crystal, symmetry, method, result, experiment
ungemachite (K3Na8Fe(NO3)2(SO4)6·6H2O), -, r2SCAN+U+rVV10, E(VB) − E(VB−1) in the spin channel of the valence-band maximum 0.00 eV; depth of the opposite-spin valence-band top below the VBM 0.00 eV, -
Ba4Cu3TiO9, Pm-3n, r2SCAN, "electron DOS effective mass 4.3 mₑ; electron effective density of states (Nc) at 300 K 2.3e+20 cm^-3; energy distance to the next-lowest conduction band with the same spin orientation 0.00 eV; m_h 0.54 mₑ; m*_DOS,h 2.6 mₑ; effective valence band density of states (300 K) 1.1e+20 cm^-3", -
Na3PdAs3, C2/m, r2SCAN, DOS(E_F) 0.30 per eV per atom, -
Cs2CaVCl6, Fm-3m, r2SCAN+U+rVV10, "electron DOS effective mass 3.8 mₑ; electron effective density of states (Nc) at 300 K 1.8e+20 cm^-3; energy distance to the next-lowest conduction band with the same spin orientation 0.00 eV; m_h 6.6 mₑ; m*_DOS,h 6.4 mₑ; effective valence band density of states (300 K) 4e+20 cm^-3", -
FeAm2SbO7, Imma, r2SCAN+U, effective valence band density of states (300 K) 1.5e+20 cm^-3; E(VB) − E(VB−1) in the spin channel of the valence-band maximum 0.05 eV; depth of the opposite-spin valence-band top below the VBM 1.67 eV, -
Ca2La3, R-3m, r2SCAN, absorptive part ε_2 of the interband dielectric function averaged from 800 to 2500 nm 42, -
Rb2ReBr4F2, C2/m, r2SCAN+rVV10, average partial charge on rubidium by Bader partitioning 0.87 e; average partial charge on rhenium by Bader partitioning 1.86 e; average partial charge on bromine by Bader partitioning -0.54 e; average partial charge on fluorine by Bader partitioning -0.72 e, -
gold(I) iodide, P42/ncm, r2SCAN+rVV10, hydrostatic pressure coefficient of the energy gap -201 meV/GPa; theoretical volumetric deformation potential of the energy gap 3.58 eV; theoretical slope of the minimum direct gap vs. ln(V/V_0) 1.61 eV; modulus of hydrostatic compression 17.8 GPa, "bulk modulus = 18.1 GPa (295 K, synchrotron powder XRD in a diamond-anvil cell to 3.3 GPa)"
La2Mn3Si5, P-1, r2SCAN, heat of formation -0.51 eV atom⁻¹, -
MoAlP, I4mm, r2SCAN, Al quadrupolar coupling constant C_Q (absolute value) 8.35 MHz; highest NQR transition frequency for Al 2.51 MHz; P-site V_zz 3.48 ×10²¹ V/m²; η_Q(P) 0.00, -
TiMo, Imma, r2SCAN, Ti-3d N(E_F) per eV per Ti atom 1.07; Mo-4d N(E_F) per eV per Mo atom 0.84, -
Nb5As4, I4/m, r2SCAN, ε_1 at 633 nm 2.8; Im(ε) at 633 nm 19, -